Simulation summary

Ba2La2MgTi3O12 [P1] (temperature: 300) was studied in HSE06, where its lattice thermal conductivity along the most conductive direction at 300 K from the Boltzmann transport equation with HSE06 equals 1.85 W/m-K, its orientation-averaged phonon thermal conductivity at 300 K excluding phonon-isotope scattering (BTE with the HSE06 hybrid functional) equals 1.66 W/m-K, its relative contribution of four-phonon processes to the scattering of heat-carrying modes at 300 K, from the Boltzmann transport equation with HSE06 equals 14.9 %, its Λ at κ$_{cum}$/κ$_{L}$ = 0.5 (HSE06 phonon BTE, 300 K) equals 8.8 nm, its κ$_{lat}$ (a axis, 300 K, HSE06 BTE) equals 1.60 W/m-K and its HSE06 phonon thermal conductivity in the b direction at 300 K from Boltzmann transport theory equals 1.54 W/m-K. Within HSE06, KNiIO6 [P312] (temperature: 300) is found to have a lattice thermal conductivity along the most conductive direction at 300 K from the Boltzmann transport equation with HSE06 of 14.70 W/m-K, an orientation-averaged phonon thermal conductivity at 300 K excluding phonon-isotope scattering (BTE with the HSE06 hybrid functional) of 10.45 W/m-K, a relative contribution of four-phonon processes to the scattering of heat-carrying modes at 300 K, from the Boltzmann transport equation with HSE06 of 11.0 %, a Λ at κ$_{cum}$/κ$_{L}$ = 0.5 (HSE06 phonon BTE, 300 K) of 28.3 nm, a κ$_{lat}$ (a axis, 300 K, HSE06 BTE) of 14.70 W/m-K and a HSE06 phonon thermal conductivity in the b direction at 300 K from Boltzmann transport theory of 14.70 W/m-K. Within HSE06, Sr$_{2}$Ga$_{2}$GeO$_{7}$ [P2$_{1}$] (temperature: 300) is found to have a lattice thermal conductivity along the most conductive direction at 300 K from the Boltzmann transport equation with HSE06 of 2.23 W/m-K, an orientation-averaged phonon thermal conductivity at 300 K excluding phonon-isotope scattering (BTE with the HSE06 hybrid functional) of 2.02 W/m-K, a relative contribution of four-phonon processes to the scattering of heat-carrying modes at 300 K, from the Boltzmann transport equation with HSE06 of 14.0 %, a Λ at κ$_{cum}$/κ$_{L}$ = 0.5 (HSE06 phonon BTE, 300 K) of 33.4 nm, a κ$_{lat}$ (a axis, 300 K, HSE06 BTE) of 1.78 W/m-K and a HSE06 phonon thermal conductivity in the b direction at 300 K from Boltzmann transport theory of 2.23 W/m-K. CuPt-ordered GaAlAs2 [R3m] was studied in HSE06, where its lattice thermal conductivity along the most conductive direction at 300 K from the Boltzmann transport equation with HSE06 equals 46.44 W/m-K and its HSE06 isotope effect P = κ$_{pure}$/κ$_{nat}$ − 1 on the lattice thermal conductivity at 300 K equals 1.88 %. chalcopyrite copper gallium ditelluride [I$\bar{4}$2d] (temperature: 300) was studied in HSE06, where its lattice thermal conductivity along the most conductive direction at 300 K from the Boltzmann transport equation with HSE06 equals 10.25 W/m-K, its orientation-averaged phonon thermal conductivity at 300 K excluding phonon-isotope scattering (BTE with the HSE06 hybrid functional) equals 10.05 W/m-K, its relative contribution of four-phonon processes to the scattering of heat-carrying modes at 300 K, from the Boltzmann transport equation with HSE06 equals 15.4 %, its Λ at κ$_{cum}$/κ$_{L}$ = 0.5 (HSE06 phonon BTE, 300 K) equals 160.2 nm, its κ$_{lat}$ (a axis, 300 K, HSE06 BTE) equals 9.69 W/m-K and its HSE06 phonon thermal conductivity in the b direction at 300 K from Boltzmann transport theory equals 9.69 W/m-K. Experimentally, CuGaTe2 (I-42d) has a thermal conductivity of 0.064 W/(cm K) (chalcopyrite). Within HSE06, InAlAs$_{2}$ [R3m] is found to have a lattice thermal conductivity along the most conductive direction at 300 K from the Boltzmann transport equation with HSE06 of 28.73 W/m-K. magnesium ditantalate [Pbcn] was studied in HSE06, where its lattice thermal conductivity along the most conductive direction at 300 K from the Boltzmann transport equation with HSE06 equals 5.74 W/m-K. CuHg$_{2}$GaS$_{4}$ [I$\bar{4}$] was studied in HSE06, where its lattice thermal conductivity along the most conductive direction at 300 K from the Boltzmann transport equation with HSE06 equals 1.47 W/m-K. SbO(PO$_{4}$) [P2$_{1}$2$_{1}$2$_{1}$] (temperature: 300) was studied in HSE06, where its lattice thermal conductivity along the most conductive direction at 300 K from the Boltzmann transport equation with HSE06 equals 9.00 W/m-K, its orientation-averaged phonon thermal conductivity at 300 K excluding phonon-isotope scattering (BTE with the HSE06 hybrid functional) equals 5.70 W/m-K, its relative contribution of four-phonon processes to the scattering of heat-carrying modes at 300 K, from the Boltzmann transport equation with HSE06 equals 17.1 %, its Λ at κ$_{cum}$/κ$_{L}$ = 0.5 (HSE06 phonon BTE, 300 K) equals 39.4 nm, its κ$_{lat}$ (a axis, 300 K, HSE06 BTE) equals 9.00 W/m-K and its HSE06 phonon thermal conductivity in the b direction at 300 K from Boltzmann transport theory equals 3.31 W/m-K. Zn$_{4}$BeS$_{5}$ [I$\bar{4}$m2] was studied in HSE06, where its lattice thermal conductivity along the most conductive direction at 300 K from the Boltzmann transport equation with HSE06 equals 21.10 W/m-K. In5As3S3 [Pmm2] (temperature: 300) was studied in HSE06, where its lattice thermal conductivity along the most conductive direction at 300 K from the Boltzmann transport equation with HSE06 equals 8.67 W/m-K, its orientation-averaged phonon thermal conductivity at 300 K excluding phonon-isotope scattering (BTE with the HSE06 hybrid functional) equals 5.93 W/m-K, its relative contribution of four-phonon processes to the scattering of heat-carrying modes at 300 K, from the Boltzmann transport equation with HSE06 equals 29.5 %, its Λ at κ$_{cum}$/κ$_{L}$ = 0.5 (HSE06 phonon BTE, 300 K) equals 138.2 nm, its κ$_{lat}$ (a axis, 300 K, HSE06 BTE) equals 8.67 W/m-K and its HSE06 phonon thermal conductivity in the b direction at 300 K from Boltzmann transport theory equals 3.31 W/m-K. AgIn$_{2}$SbTe$_{2}$ [I$\bar{4}$m2] was studied in HSE06, where its lattice thermal conductivity along the most conductive direction at 300 K from the Boltzmann transport equation with HSE06 equals 3.59 W/m-K. Within HSE06, CuTaO3 [C2/m] (temperature: 300) is found to have a lattice thermal conductivity along the most conductive direction at 300 K from the Boltzmann transport equation with HSE06 of 6.95 W/m-K, an orientation-averaged phonon thermal conductivity at 300 K excluding phonon-isotope scattering (BTE with the HSE06 hybrid functional) of 4.37 W/m-K, a relative contribution of four-phonon processes to the scattering of heat-carrying modes at 300 K, from the Boltzmann transport equation with HSE06 of 11.0 %, a Λ at κ$_{cum}$/κ$_{L}$ = 0.5 (HSE06 phonon BTE, 300 K) of 68.0 nm, a κ$_{lat}$ (a axis, 300 K, HSE06 BTE) of 4.58 W/m-K and a HSE06 phonon thermal conductivity in the b direction at 300 K from Boltzmann transport theory of 3.60 W/m-K. Within HSE06, BaZrN$_{2}$ [P4/nmm] is found to have a lattice thermal conductivity along the most conductive direction at 300 K from the Boltzmann transport equation with HSE06 of 5.67 W/m-K. Within HSE06, zinc-blende beryllium sulphide (temperature: 300) is found to have a lattice thermal conductivity along the most conductive direction at 300 K from the Boltzmann transport equation with HSE06 of 168.79 W/m-K, an orientation-averaged phonon thermal conductivity at 300 K excluding phonon-isotope scattering (BTE with the HSE06 hybrid functional) of 183.67 W/m-K, a relative contribution of four-phonon processes to the scattering of heat-carrying modes at 300 K, from the Boltzmann transport equation with HSE06 of 5.4 %, a Λ at κ$_{cum}$/κ$_{L}$ = 0.5 (HSE06 phonon BTE, 300 K) of 214.1 nm, a κ$_{lat}$ (a axis, 300 K, HSE06 BTE) of 168.79 W/m-K and a HSE06 phonon thermal conductivity in the b direction at 300 K from Boltzmann transport theory of 168.79 W/m-K. Sr$_{3}$Al$_{2}$N$_{4}$ [Pnna] (temperature: 300) was studied in HSE06, where its lattice thermal conductivity along the most conductive direction at 300 K from the Boltzmann transport equation with HSE06 equals 5.87 W/m-K, its orientation-averaged phonon thermal conductivity at 300 K excluding phonon-isotope scattering (BTE with the HSE06 hybrid functional) equals 3.77 W/m-K, its relative contribution of four-phonon processes to the scattering of heat-carrying modes at 300 K, from the Boltzmann transport equation with HSE06 equals 5.5 %, its Λ at κ$_{cum}$/κ$_{L}$ = 0.5 (HSE06 phonon BTE, 300 K) equals 8.3 nm, its κ$_{lat}$ (a axis, 300 K, HSE06 BTE) equals 2.72 W/m-K and its HSE06 phonon thermal conductivity in the b direction at 300 K from Boltzmann transport theory equals 5.87 W/m-K. GaGeSbO6 [P42nm] was studied in HSE06, where its lattice thermal conductivity along the most conductive direction at 300 K from the Boltzmann transport equation with HSE06 equals 30.77 W/m-K. Within HSE06, MgZn4Te5 [P3m1] is found to have a lattice thermal conductivity along the most conductive direction at 300 K from the Boltzmann transport equation with HSE06 of 11.60 W/m-K. strontium scandate [Fd$\bar{3}$m] was studied in HSE06, where its lattice thermal conductivity along the most conductive direction at 300 K from the Boltzmann transport equation with HSE06 equals 8.10 W/m-K. β-lithium metatitanate (temperature: 300) was studied in HSE06, where its lattice thermal conductivity along the most conductive direction at 300 K from the Boltzmann transport equation with HSE06 equals 3.18 W/m-K, its orientation-averaged phonon thermal conductivity at 300 K excluding phonon-isotope scattering (BTE with the HSE06 hybrid functional) equals 2.73 W/m-K, its relative contribution of four-phonon processes to the scattering of heat-carrying modes at 300 K, from the Boltzmann transport equation with HSE06 equals 27.8 %, its Λ at κ$_{cum}$/κ$_{L}$ = 0.5 (HSE06 phonon BTE, 300 K) equals 6.0 nm, its κ$_{lat}$ (a axis, 300 K, HSE06 BTE) equals 2.92 W/m-K and its HSE06 phonon thermal conductivity in the b direction at 300 K from Boltzmann transport theory equals 3.18 W/m-K. As measured, it has a thermal conductivity of 3 W/(m K) (polycrystal, 300 K, laser flash diffusivity and heat capacity). Within HSE06, AgZnGaTe$_{3}$ [Cm] is found to have a lattice thermal conductivity along the most conductive direction at 300 K from the Boltzmann transport equation with HSE06 of 3.69 W/m-K. Within HSE06, Tb$_{2}$TeS$_{2}$ [Immm] is found to have a lattice thermal conductivity along the most conductive direction at 300 K from the Boltzmann transport equation with HSE06 of 4.45 W/m-K. Within HSE06, CsSbTeO$_{6}$ [Imma] is found to have a lattice thermal conductivity along the most conductive direction at 300 K from the Boltzmann transport equation with HSE06 of 7.01 W/m-K. Within HSE06, Mg$_{2}$CdZn$_{2}$Te$_{5}$ [I$\bar{4}$m2] (temperature: 300) is found to have a lattice thermal conductivity along the most conductive direction at 300 K from the Boltzmann transport equation with HSE06 of 7.49 W/m-K, an orientation-averaged phonon thermal conductivity at 300 K excluding phonon-isotope scattering (BTE with the HSE06 hybrid functional) of 6.65 W/m-K, a relative contribution of four-phonon processes to the scattering of heat-carrying modes at 300 K, from the Boltzmann transport equation with HSE06 of 19.1 %, a Λ at κ$_{cum}$/κ$_{L}$ = 0.5 (HSE06 phonon BTE, 300 K) of 121.6 nm, a κ$_{lat}$ (a axis, 300 K, HSE06 BTE) of 7.49 W/m-K and a HSE06 phonon thermal conductivity in the b direction at 300 K from Boltzmann transport theory of 7.49 W/m-K. Within HSE06, CaGa4O7 [C2/c] (temperature: 300) is found to have a lattice thermal conductivity along the most conductive direction at 300 K from the Boltzmann transport equation with HSE06 of 11.00 W/m-K, an orientation-averaged phonon thermal conductivity at 300 K excluding phonon-isotope scattering (BTE with the HSE06 hybrid functional) of 8.50 W/m-K, a relative contribution of four-phonon processes to the scattering of heat-carrying modes at 300 K, from the Boltzmann transport equation with HSE06 of 7.2 %, a Λ at κ$_{cum}$/κ$_{L}$ = 0.5 (HSE06 phonon BTE, 300 K) of 48.4 nm, a κ$_{lat}$ (a axis, 300 K, HSE06 BTE) of 7.21 W/m-K and a HSE06 phonon thermal conductivity in the b direction at 300 K from Boltzmann transport theory of 7.12 W/m-K. Within HSE06, Na$_{2}$Zn$_{2}$O$_{3}$ [P4$_{3}$2$_{1}$2] (temperature: 300) is found to have a lattice thermal conductivity along the most conductive direction at 300 K from the Boltzmann transport equation with HSE06 of 4.13 W/m-K, an orientation-averaged phonon thermal conductivity at 300 K excluding phonon-isotope scattering (BTE with the HSE06 hybrid functional) of 4.11 W/m-K, a relative contribution of four-phonon processes to the scattering of heat-carrying modes at 300 K, from the Boltzmann transport equation with HSE06 of 8.0 %, a Λ at κ$_{cum}$/κ$_{L}$ = 0.5 (HSE06 phonon BTE, 300 K) of 37.7 nm, a κ$_{lat}$ (a axis, 300 K, HSE06 BTE) of 4.13 W/m-K and a HSE06 phonon thermal conductivity in the b direction at 300 K from Boltzmann transport theory of 4.13 W/m-K. Mg$_{3}$Al$_{2}$N$_{4}$ [C2/c] was studied in HSE06, where its lattice thermal conductivity along the most conductive direction at 300 K from the Boltzmann transport equation with HSE06 equals 10.61 W/m-K and its HSE06 isotope effect P = κ$_{pure}$/κ$_{nat}$ − 1 on the lattice thermal conductivity at 300 K equals 0.94 %. Within HSE06, SrFeTeO6 [C2] (temperature: 300) (remark: without scattering by spins) is found to have a lattice thermal conductivity along the most conductive direction at 300 K from the Boltzmann transport equation with HSE06 of 7.46 W/m-K, an orientation-averaged phonon thermal conductivity at 300 K excluding phonon-isotope scattering (BTE with the HSE06 hybrid functional) of 6.29 W/m-K, a κ$_{lat}$ (a axis, 300 K, HSE06 BTE) of 7.36 W/m-K, a HSE06 phonon thermal conductivity in the b direction at 300 K from Boltzmann transport theory of 7.46 W/m-K and a κ$_{L}$ along c at 300 K (HSE06, phonon BTE) of 3.90 W/m-K. CdRuO4 [P2/c] (temperature: 300) was studied in HSE06 (remark: without scattering by spins), where its lattice thermal conductivity along the most conductive direction at 300 K from the Boltzmann transport equation with HSE06 equals 4.31 W/m-K, its orientation-averaged phonon thermal conductivity at 300 K excluding phonon-isotope scattering (BTE with the HSE06 hybrid functional) equals 2.88 W/m-K, its κ$_{lat}$ (a axis, 300 K, HSE06 BTE) equals 2.62 W/m-K, its HSE06 phonon thermal conductivity in the b direction at 300 K from Boltzmann transport theory equals 4.31 W/m-K and its κ$_{L}$ along c at 300 K (HSE06, phonon BTE) equals 1.68 W/m-K. Within HSE06, Na$_{6}$MgCl$_{8}$ Suzuki phase is found to have a lattice thermal conductivity along the most conductive direction at 300 K from the Boltzmann transport equation with HSE06 of 1.22 W/m-K. CuHg$_{2}$InSe$_{4}$ [I$\bar{4}$2m] (temperature: 300) was studied in HSE06 (remark: k-mesh untested), where its lattice thermal conductivity along the most conductive direction at 300 K from the Boltzmann transport equation with HSE06 equals 1.63 W/m-K, its orientation-averaged phonon thermal conductivity at 300 K excluding phonon-isotope scattering (BTE with the HSE06 hybrid functional) equals 1.48 W/m-K, its κ$_{lat}$ (a axis, 300 K, HSE06 BTE) equals 1.63 W/m-K, its HSE06 phonon thermal conductivity in the b direction at 300 K from Boltzmann transport theory equals 1.63 W/m-K and its κ$_{L}$ along c at 300 K (HSE06, phonon BTE) equals 1.17 W/m-K. Within HSE06, Li$_{2}$SnSe$_{3}$ [Cc] is found to have a lattice thermal conductivity along the most conductive direction at 300 K from the Boltzmann transport equation with HSE06 of 4.03 W/m-K.